kermesite (Sb2OS2) (space group P-1), sheet, 1 layer | r2SCAN+D3(BJ) | conduction-band effective mass 0.82 mₑ
tetragonal perovskite strontium zirconium trioxide | TM | mean atomic volume 14.0 Å^3/atom; vs lab value: SrZrO3 (Pnma): volume = 13.79 Å³/atom (diffraction)
Fe₆Co₅Ni, thin (10-10)-oriented layer, about 10 Å thick ({211} on the underlying cubic axes), with Ru for the outermost Fe | r2SCAN (remark: doubtful: this method may have relaxed the cell to another structure than the given one) | net magnetization 2.24 μB per atom
monoclinic GeSi₅ (space group P2), In dopant on a Ge site, 1 in 8 | PBEsol (remark: doubtful) | energy of substitution 1.24 eV
tetragonal BeCd₂SeTe₂ (space group I-4m2), Cu dopant on a Be site, 1 in 5 | HSE06 | calculated largest gap near E_F 1.669 eV | calculated electronic gap between occupied and empty levels 0.000 eV
Ti₄Fe₂As₃, thin (010)-oriented layer, about 11 Å thick ({10-10} on the underlying hexagonal axes) | optPBE-vdW | mean density of states in a window of roughly ±0.2 eV centred on E_F 0.911 states/eV per atom | near-E_F spin polarization -18.70 % | largest local spin magnetic moment μ_spin 2.265 Bohr magnetons
OsAlO4 (space group P21/c) | SCAN+rVV10 | mean density of states in a window of roughly ±0.4 eV centred on E_F 0.233 states/eV per atom | near-E_F spin polarization -25.62 % | largest local spin magnetic moment μ_spin 0.729 Bohr magnetons
trigonal Ru₃Ir₂Co (10-10) surface (space group P-3m1), 9.2 Å film | PBEsol | surface energy per unit area 3.20 J/m^2
tetragonal ordered HgSe₀.₂Te₀.₈ (100) surface (space group I-4), 5.1 Å film | LDA (remark: doubtful: it includes the strain energy of another functional's geometry) | surface energy per unit area 0.37 J/m^2
tetragonal ordered Ta₀.₅Nb₀.₅W (110) surface (space group P4/mmm), 9.1 Å film | PET-OMAD-S (machine-learned potential) | surface energy per unit area 2.97 J/m^2
rhombohedral Cu₂RhI₆ (space group R-3) | HISS+SOC | mean density of states in a window of roughly ±0.4 eV centred on E_F 0.608 states/eV per atom
orthorhombic CaPbTi₂O₆ (space group Amm2), neutral O vacancy defect (site 1 of 4), 30-atom cell | HISS | calculated largest gap near E_F 3.012 eV | calculated electronic gap between occupied and empty levels 1.267 eV